Q: What does r2SCAN give for a sheet of YOCl (on the lattice of BiOCl)?
A: The calculated band gap is 5.7 eV.

Task: estimate the GLLB-SC result for Al2 Ga1 N3 (space group No. 36) (at the lattice parameters of InAl2N3).
Answer: calculated band gap 4.1 eV
In experiments on Al2 Ga1 N3 (alloy, P63mc), the band gap is 4.87 eV (film, optical transmittance and reflectance).

Q: What does r2SCAN give for ordered Hf0.5Zr0.25Ti0.25O2 (space group No. 111) ((001)-plane biaxial strain: +1.2%)?
A: The calculated band gap is 3.8 eV.

Task: estimate the HSE06@PBE result for 3R-MoSSe (space group No. 160).
Answer: calculated band gap 1.1 eV
As measured, MoSSe (P3m1) has a band gap of 1.96 eV (film, 1 layer, 13 K, scanning tunnelling spectroscopy).

Task: estimate the LDA (VWN) result for ordered Sc0.5In0.5N (space group No. 156).
Answer: calculated band gap 1.1 eV

Q: What does PBEsol give for Ge1 O3 Ti1 (space group No. 38)?
A: The calculated band gap is 1.8 eV.

Q: What does RPBE give for Al1 C1 Ga1 O1 (space group No. 156) (pressure: 15 GPa)?
A: The calculated band gap is 0.0 eV.

Task: estimate the HSE06@PBE result for ordered In0.125Ga0.875Se0.875S0.125 (space group No. 156) (shear strain of +1.5% between the [1-100] and [0001] directions).
Answer: calculated band gap 1.6 eV

Q: What does RPBE give for CdZnS2 (space group P-4m2) (+1% biaxial strain in the (110) plane)?
A: The calculated band gap is 1.5 eV.

Task: estimate the HSE06@PBE result for yttrium niobate (space group No. 115).
Answer: calculated band gap 3.8 eV
Measurements on YNbO4 (C2/c) find an optical gap of 4.3 eV (luminescence excitation spectrum).

Task: estimate the GFN1-xTB (tight binding) result for a 2D sheet of Mo1 S3 Se3 W2 (uniaxial strain of +3.6% in the sheet plane, transverse to the shortest primitive vector).
Answer: calculated band gap 1.6 eV

Task: estimate the r2SCAN+rVV10 result for I2 O1 Te1 V2 (space group No. 99) (pressure: 2 GPa).
Answer: calculated band gap 0.0 eV

Q: What does LAK give for MoC (space group P63/mmc)?
A: The calculated band gap is 0.0 eV.
In experiments on MoC (phase not stated), the band gap is 0 eV (a metal, no gap).

Q: What does LAK give for Au1 La1 S1 Se1 (space group No. 38) (pressure: 1 GPa)?
A: The calculated band gap is 0.0 eV.

Task: estimate the r2SCAN result for Au1 Li2 Sn1 (space group No. 216) ((111)-plane biaxial strain: +1.2%).
Answer: calculated band gap 0.0 eV

Task: estimate the HSEsol result for Bi1 Ge2 S5 V1 (space group No. 156) (remark: doubtful: the step to a band edge, which was taken from another method's bands, may not hold here).
Answer: calculated band gap 1.0 eV